Computed values

crystal, space group, system, method, remark, volume [Å³ per atom], measured
Li2RhGa, F-43m, -1.5% biaxial strain in the (001) plane, PET-OMat-S (machine-learned potential), -, 13.4, unstrained Li2RhGa (F-43m): volume = 13.72 Å³/atom (diffraction)
Mn3PtN, R-3m, -, PET-OMat-S (machine-learned potential), -, 12.6, Mn3PtN (Pm-3m): volume = 12.53 Å³/atom (diffraction)
LiAuO, No. 70, "ε_[100] = -2.25%, uniaxial", optB88-vdW, doubtful: it relaxed to a cell whose proportions differ from the given one's by over 8%, 13.0, -
HfPtSe4, No. 12, -, DFT-LDA, -, 22.3, -
WNb2, No. 69, -, GGA-PBEsol, -, 16.8, -
WPtSe4, No. 31, -, DFT-LDA, -, 20.3, -
Zn2SSe, R3m, -, GGA-PBE, -, 21.9, -
LuAP, No. 140, -, GGA-PBE, -, 10.0, -
orthorhombic calcium hydride, -, -, SevenNet-0 (machine-learned potential), -, 11.9, volume = 11.98 Å³/atom (diffraction)
La2Lu2Si3, No. 187, P = 1.5 GPa, r²SCAN, -, 29.8, -
KScPb2O6, No. 38, -, GGA-PBEsol, -, 15.3, -
antimony selenobromide, No. 62, -, PET-OMat-S+D3(BJ) (machine-learned potential), -, 28.3, -
MgV4O8, No. 216, -, GGA-PBE, -, 11.0, -
CsCl-type MgAu, -, -, EAM (force field), -, 19.1, volume = 17.48 Å³/atom (diffraction)
CoTiNi2Ge4, No. 6, -, GGA-PBE, -, 14.8, -
AuCu3Sn4, No. 10, -, GGA-PBE, -, 20.5, -